First-principles data

- InNiPd (space group P4/nmm, No. 129): r²SCAN (remark: without LO-TO splitting) highest zone-center phonon frequency 222 cm-1
- AlNi (space group R-3m): HSE theoretical band gap 0.00 eV; vs measured: AlNi (CsCl structure, Pm-3m): band gap = 0 eV (metallic, no gap)
- A15 IrNb$_{3}$, -0.5% (001) biaxial strain: HSE lowest optical phonon at the zone centre (negative if imaginary) 122.6 cm⁻¹
- paramontroseite VO2 (space group Pnma), -1.2% biaxial strain in the (010) plane: SevenNet-0 (machine-learned potential) (remark: doubtful: it relaxed to a cell whose proportions differ from the given one's by over 8%; without LO-TO splitting) highest zone-center phonon frequency 726 cm-1; vs measured: unstrained VO2 (low-temperature phase, P21/c): highest zone-centre phonon = 710 cm⁻¹ (infrared-active, E perpendicular to a_m, infrared spectroscopy)
- ordered Cd$_{0.5}$Zn$_{0.5}$Se$_{0.75}$Te$_{0.25}$ (space group Pm, No. 6), shear strain of +6.75% between the [001] and [010] directions: M08-HX theoretical band gap 4.07 eV
- B$_{2}$GaN$_{2}$P (space group I-4m2, No. 119): PBEsol on HSE06 bands + SOC hole mobility at 300 K (in the basal plane) 228.3 cm²/(V s), hole mobility at 300 K (along c) 131.9 cm²/(V s), hole mobility at 300 K (in the strained plane, on average) 180.1 cm²/(V s), hole mobility at 300 K (normal to the strained plane) 228.3 cm²/(V s)
- AgAl$_{3}$Zr$_{4}$ (space group I4/mmm, No. 139): GGA-PBEsol elastic constant C33 167.2 GPa, elastic constant C44 85.80 GPa, Poisson's ratio (Hill average) 0.341, longitudinal speed of sound in a polycrystal 5.189 km/s, transverse speed of sound in a polycrystal 2.548 km/s, elastic Debye temperature 320.4 K
- Au$_{5}$Y (space group F-43m, No. 216): GGA-PBEsol volume 18.9 Å³/atom
- AlBaCaCu (space group R3m, No. 160): PET-OMat-S (machine-learned potential) (remark: without LO-TO splitting) highest zone-center phonon frequency 242 cm-1
- C40 chromium disilicide, -1% (0001) biaxial strain: DFT-LDA volume 11.2 Å³/atom; vs measured: unstrained CrSi2 (P6422): volume = 12.02 Å³/atom (diffraction)
- Pt (space group Fm-3m): GGA-PBEsol volume 15.0 Å³/atom; vs measured: volume = 15.08 Å³/atom (diffraction)
- O$_{4}$Sn$_{3}$Zn (space group Amm2, No. 38): DFT-LDA (remark: doubtful: it includes the strain energy of another functional's geometry) formation energy -1.45 eV/atom
- Cu₂InBSe₄ (space group I4̄): SevenNet-l3i5+D3(BJ) (machine-learned potential) bulk modulus 70 GPa
- ordered Ga$_{2}$GeTe$_{0.5}$Se$_{0.5}$ (space group I-4, No. 82): MS-PBEl (remark: doubtful: the gap is so narrow that the bands may be inverted) hole mass (harmonic mean over directions) 0.054 m_e
- MgO$_{6}$Sc$_{2}$Si (space group R3, No. 146): GGA-PBEsol formation energy -3.17 eV/atom
- Co$_{8}$Pd (space group I4/mmm, No. 139), +1% (001) biaxial strain: HSE (remark: doubtful: it relaxed to a cell whose proportions differ from the given one's by over 8%) density of states within about 0.2 eV of the Fermi level 0.238 states/eV per atom, spin polarisation near the Fermi level -27.80 %, largest spin moment on one atom 2.220 μB, energy relative to the unstrained cell 0.963 meV/atom, mean in-plane stress, positive in tension 1.165 GPa
- P$_{2}$V$_{3}$Zr (space group I4mm, No. 107): HSE (remark: without LO-TO splitting) highest zone-center phonon frequency 443 cm-1
- BiCaI$_{6}$K (space group P312, No. 149): r²SCAN lattice constant a 7.982 Å, lattice constant c 7.646 Å, density 4.132 g/cm³, mean distance to the nearest neighbour 3.153 Å
- In$_{4}$NP$_{3}$ (space group R3m, No. 160), +3% (0001) biaxial strain: DFT-LDA (remark: doubtful: the average over energy may be far from the value at the Fermi level itself, and can even change the other way) density of states within about 0.2 eV of the Fermi level 0.061 states/eV per atom
- AlSe$_{3}$TeTlZn (space group P1, No. 1): GW (G0W0@r²SCAN) theoretical smallest direct gap 1.465 eV
- Sc2In2BN5 (space group R3m): PET-OMat-S (machine-learned potential) volume 10.9 Å³/atom
- OS$_{3}$Si$_{2}$ (space group C2, No. 5): r²SCAN mean distance from S to its 2 nearest neighbours 2.129 Å, mean distance from O to its 2 nearest neighbours 1.640 Å
- Zr2Cu2Si2AsP (space group P4mm): AM05 theoretical band gap 0.00 eV
- hexagonal gallium monosulfide, +2.25% [0001] uniaxial strain: r²SCAN+D3(BJ) (remark: without LO-TO splitting) highest zone-center phonon frequency 369 cm-1; vs measured: unstrained GaS (layered hexagonal, P63/mmc): highest zone-centre phonon = 359 cm⁻¹ (Raman spectroscopy)